Simulation summary

In3AlN4 (#166)
functional: PBEsol
theoretical smallest direct gap: 0.862 eV

RbCdGeAs2 (#2), (010) surface, slab thickness = 15.6 Å
functional: HSE06
theoretical band gap: 1.50 eV

CsNiBr3 (P63/mmc), (11-20) surface, 11.1 Å film
functional: PBEsol
ionization potential: 4.97 eV

Rh3Te8 (#148), substitutional bromine on the tellurium site (4-fold site), 1 in every 24 substituted
functional: HSE06
density of states within about 0.4 eV of the Fermi level: 0.201 states/eV per atom

RbAgS3, film with its surfaces parallel to the (001) planes, approximately 10 Å thick, indexed in the ordered unit cell, with Te on the outermost S sites
functional: sX-LDA
electron affinity: 3.44 eV

ZnCr2GeO6 (#146), substitutional tin on the germanium site, 1 in every 4 substituted
functional: r²SCAN
lattice constant a: 5.036 Å
lattice constant c: 13.60 Å
mean distance from the doped site to its 6 nearest neighbours: 2.060 Å
change in volume per atom: 1.870 %

VHf2TaC4 (#166), (11-20) surface, slab thickness = 7.9 Å
functional: LDA
work function: 4.09 eV

Sr2Mg4SnGe3 (P-4m2), neutral Mg vacancy (site 3 of 3), 30-atom cell, from the pure elements
functional: optB86b-vdW
remark: doubtful: it includes the strain energy of another functional's geometry
defect formation energy: 0.53 eV

HfSn3S6Se2 (#156), neutral sulfur-on-tin antisite defect (site 3 of 3), 36-atom cell, chemical potentials of the pure elements
functional: r2SCAN+rVV10
remark: doubtful: it includes the strain energy of another functional's geometry
defect formation energy: 3.45 eV

Zr2O, film with its surfaces parallel to the (010) planes, about 8 Å thick, with titanium in place of the outermost zirconium
functional: PBEsol+SOC
net moment: 0.39 μB per atom

La5CoSn (#123), substitutional rhodium on the cobalt site, 1 in every 4 substituted
functional: vdW-DF-C09
density of states within about 0.4 eV of the Fermi level: 1.181 states/eV per atom

CaMgIn (#62), (001) surface, slab thickness = 17.5 Å
functional: HSE06
work function: 3.15 eV

GdPtSi (#109), (100) surface, slab thickness = 8.2 Å
functional: r²SCAN
net moment: 2.44 μB per atom

CoPS (Pmn21), (010) surface, 17.5 Å film
functional: r2SCAN+rVV10
surface energy: 1.91 J/m²

InGaNAs (#26)
functional: PET-OMAD-S (machine-learned potential)
lowest optical phonon at the zone centre (negative if imaginary): 60.94 cm⁻¹

LiBa2GaS4 (P21/m), O substituting for S (site 1 of 3), 1 in 16
functional: HSE06
theoretical widest gap near the Fermi level: 3.222 eV
theoretical gap between filled and empty levels: 3.222 eV
lab value: undoped LiBa2GaS4 (P21/m): band gap 3.54 eV (diffuse reflectance)